Computed values

At the vdW-DF3-opt2 level, hP12-WB₂ shows a unit cell dimension a of 3.007 angstrom and a lattice constant c of 14.036 angstrom. Experimentally, it has a = 2.985, c = 13.878 Å (W2B5 type, arc-melted, X-ray powder diffraction).
According to B3LYP, tetragonal KN₃ (I4/mcm, no. 140) has a unit cell dimension a of 6.211 angstrom and a lattice constant c of 7.241 angstrom. As measured, it has a = 6.073, c = 7.144 Å (tetragonal, single crystal, 298 K, single-crystal X-ray diffraction).
According to vdW-DF-cx, β-NbPt₃ has a unit cell dimension a of 4.880 angstrom, a b lattice parameter of 5.549 angstrom, a lattice constant c of 9.302 angstrom and a β of 100.69 °. As measured, it has b = 5.537 Å (on the paper's own axes).
At the DFT-r2SCAN level, OsTe₂ (Pa-3, no. 205) shows a unit cell dimension a of 6.465 angstrom. Experiment gives it a = 6.382 Å (pyrite type).
At the r2SCAN+D3 level, Ba₅(BO₃)₃F (Pnma, no. 62) shows a unit cell dimension a of 7.585 angstrom, a b lattice parameter of 14.749 angstrom and a lattice constant c of 10.282 angstrom. In experiments on Ba5(BO3)3F (Pnma), a = 7.608, b = 14.83, c = 10.287 Å (orthorhombic, Sr5(BO3)3F type, Pnma setting, X-ray diffraction, on the paper's own axes).
According to r2SCAN+D4, KAsSe₂ (Cc, no. 9) has a unit cell dimension a of 7.766 angstrom, a b lattice parameter of 10.553 angstrom, a lattice constant c of 12.707 angstrom and a β of 108.53 °.
At the optB86b-vdW level, orthorhombic SiS₂ shows a unit cell dimension a of 5.475 angstrom, a b lattice parameter of 9.537 angstrom and a lattice constant c of 5.564 angstrom. Experiment gives SiS2 (Ibam) a = 5.564 Å (structure determination, on the paper's own axes).
At the BLYP level, β-NaFeO2-type LiGaSe₂ shows a unit cell dimension a of 7.085 angstrom, a b lattice parameter of 8.451 angstrom and a lattice constant c of 6.783 angstrom. Experiment gives it a = 6.832, b = 8.237, c = 6.535 Å (diffraction, on the paper's own axes).
At the PBE0 level, KBiSe₂ (R-3m, no. 166) shows a unit cell dimension a of 4.269 angstrom and a lattice constant c of 23.153 angstrom. Experimentally, it has a = 4.264, c = 23.029 Å (298 K, synchrotron powder diffraction).
According to BLYP, cotunnite-type CaH₂ has a unit cell dimension a of 5.968 angstrom, a b lattice parameter of 3.593 angstrom and a lattice constant c of 6.832 angstrom. Measurements on CaH2 (Pnma) find a = 5.925, b = 3.581, c = 6.776 Å (diffraction, on the paper's own axes).
At the DFT-PBE level, KNb₃O₈ (Cmcm, no. 63) shows a unit cell dimension a of 3.817 angstrom, a b lattice parameter of 21.673 angstrom and a lattice constant c of 9.077 angstrom. When it is measured, a = 3.799, b = 21.16, c = 8.903 Å (diffraction, on the paper's own axes).
According to r2SCAN+rVV10, MnIrSn (F-43m) has a unit cell dimension a of 6.113 angstrom. In experiments on it, a = 6.182 Å (diffraction).
According to OFR2, L21 Ru₂TiSi has a unit cell dimension a of 5.945 angstrom. In experiments on Ru2TiSi (Fm-3m), a = 5.96 Å (L2_1, powder, XRD Rietveld refinement).
According to vdW-DF3-opt2, tetragonal CsAuCl₃ perovskite (I4/mmm, no. 139) has a unit cell dimension a of 7.353 angstrom and a lattice constant c of 10.810 angstrom. Measurements on CsAuCl3 (I4/mmm) find a = 7.49, c = 10.87 Å (tetragonal perovskite superlattice).
According to DFT-r2SCAN, tetragonal ZrAl₃ has a unit cell dimension a of 4.002 angstrom and a lattice constant c of 17.236 angstrom. When ZrAl3 (I4/mmm) is measured, a = 3.999, c = 17.283 Å.
According to r2SCAN+D3, K₂Mo₂O₇ (P-1, no. 2) has a unit cell dimension a of 6.920 angstrom, a b lattice parameter of 7.196 angstrom, a lattice constant c of 7.499 angstrom, an α of 82.51 °, a β of 67.82 ° and a unit-cell parameter γ of 85.38 °.
According to r2SCAN+rVV10, 9R-BaRuO3 (R-3m) has a unit cell dimension a of 5.741 angstrom and a lattice constant c of 21.471 angstrom. In experiments on it, a = 5.737, c = 21.593 Å (9-layer polytype, single crystal, 90 K, single-crystal X-ray diffraction).
According to r2SCAN+U, BaFeSi4O10 (P4/ncc) has a unit cell dimension a of 7.553 angstrom and a lattice constant c of 16.181 angstrom. When BaFeSi4O10 (P4/ncc) is measured, a = 7.495, c = 16.05 Å (gillespite, X-ray diffraction).
According to HSEsol, rock-salt CaSe (Fm-3m, no. 225) has a unit cell dimension a of 5.882 angstrom. As measured, it has a = 5.916 Å (NaCl type, 298 K).
According to r2SCAN+D3, YAuGe (P6₃mc, no. 186) has a unit cell dimension a of 4.407 angstrom and a lattice constant c of 7.333 angstrom. When YAuGe (P63mc) is measured, a = 4.406, c = 7.301 Å (single crystal, 295 K, single-crystal X-ray diffraction).
According to DFT-PBE, ilmenite-type CoTiO₃ has a unit cell dimension a of 5.063 angstrom and a lattice constant c of 13.997 angstrom. When it is measured, a = 5.066, c = 13.918 Å (ilmenite type, 298 K, X-ray diffraction).
According to RPBE, tetragonal TlS (I4/mcm, no. 140) has a unit cell dimension a of 8.294 angstrom and a lattice constant c of 7.101 angstrom. Measurements on it find a = 7.79, c = 6.79 Å (tetragonal).
According to DFT-r2SCAN, RbAuI₃ (C2/m, no. 12) has a unit cell dimension a of 13.585 angstrom, a b lattice parameter of 8.033 angstrom, a lattice constant c of 8.757 angstrom and a β of 118.23 °. When it is measured, a = 13.447, b = 7.873, c = 8.767 Å (single crystal, 200 K, single-crystal X-ray diffraction, on the paper's own axes).
According to r2SCAN0, KPb₂Cl₅ (P2₁/c, no. 14) (remark: it relaxed far from the starting structure) has a unit cell dimension a of 8.843 angstrom, a b lattice parameter of 7.994 angstrom, a lattice constant c of 12.541 angstrom and a β of 90.06 °.